Simulation summary

| formula | space group | case | theory | remark | calculated electronic band gap [eV] | experiment |
|---|---|---|---|---|---|---|
| ordered Ba2.5Sr0.5Ti2O7 | Amm2 | under an applied pressure of 4.5 GPa | LDA | - | 1.9 | - |
| Bi2Ca2SrBaO | I4mm | - | AM05 | - | 0.6 | - |
| Al2SbP | I-42d | at 1 GPa | r²SCAN | - | 1.0 | - |
| CdPbSe2 | P4/mmm | - | optB86b-vdW | - | 0.0 | - |
| MoRu6 | C2/m | - | PBEsol | - | 0.0 | - |
| ordered Y2Ga0.5Sc0.5N3 | C2/m | - | MS2 | - | 0.8 | - |
| La3Ru2Ge3 | C2/m | - | HSE06 | - | 0.0 | - |
| SnPtSe3 | P-1 | atomic ordering with P-1 symmetry | HSE06 | - | 0.4 | - |
| Al4Pt3IrSr2 | P-4m2 | - | r²SCAN | - | 0.0 | - |
| C4O2Se4 | P2_1/c | - | DD-RSH-CAM | - | 4.6 | - |
| Mo2Co | I4/mcm | -2.25% uniaxial strain along [110] | revTPSS | - | 0.0 | - |
| Fe3MnGe4 | R3 | - | PBEsol | - | 0.0 | - |
| C48H20Cl4 | P-1 | - | DD-r2SCANH | - | 3.4 | - |
| CsScH2P2O8 | P21/c | +4.5% uniaxial strain along [100] | r2SCAN+D3(BJ) | - | 5.5 | - |
| ZrIr2Co | P4/mmm | -1.2% biaxial strain in the (100) plane | PBEsol | - | 0.0 | - |
| HgCd5S5Te | P3m1 | - | HSE06 | - | 0.4 | - |
| CoRu3Nb2 | R-3m | - | PBEsol | - | 0.0 | - |
| Co6FeNi | Cmmm | - | PBEsol+DMFT | - | 0.0 | - |
| Hg2MgS3 | Cc | - | PBEsol+D3(BJ) | - | 0.6 | - |
| Bi4P2Se3 | P-3m1 | - | HSE06+D3 | - | 0.7 | - |
| HgLi4P2 | R-3m | - | LDA | - | 0.5 | - |
| MnS2 (manganese disulphide) | P-3m1 | (0001)-plane biaxial strain: +3.6% | HSE12s | - | 0.0 | unstrained MnS2 (Pa-3): band gap 2.0 eV (approximate value quoted from Zhou et al.) |
| CoNi5O8 | F-43m | +2% biaxial strain in the (111) plane | HSE06 | doubtful | 0.0 | - |
| BiSbSeTe2 | C2 | under an applied pressure of 2 GPa | PBEsol | - | 0.0 | - |
| Hg3ZnSe3Te | Pm | - | HISS | - | 0.6 | - |
| Ni2AgAl3 | P3m1 | - | HSE03 | - | 0.0 | - |
| In3Au4Sb3 | P3m1 | (0001)-plane biaxial strain: -2% | OFR2 | - | 0.0 | - |
| ZnMgPbSe3 | P3m1 | - | HSE06 | - | 1.8 | - |
| BaSbTe2F | P2_1/c | - | HSE06+D3(BJ) | - | 0.9 | - |
| ZnV2O | Cmcm | - | HSE06 | - | 0.0 | - |
| MgAu2SnSe4 | I-4 | - | PBEsol+SOC | - | 0.0 | - |
| TiOF2 (titanyl fluoride) | C2/c | in the unit cell of VOF2 | PBEsol | - | 2.2 | unstrained TiOF2 (cubic, Pm-3m): band gap 2.97 eV (powder, UV-Vis diffuse reflectance) |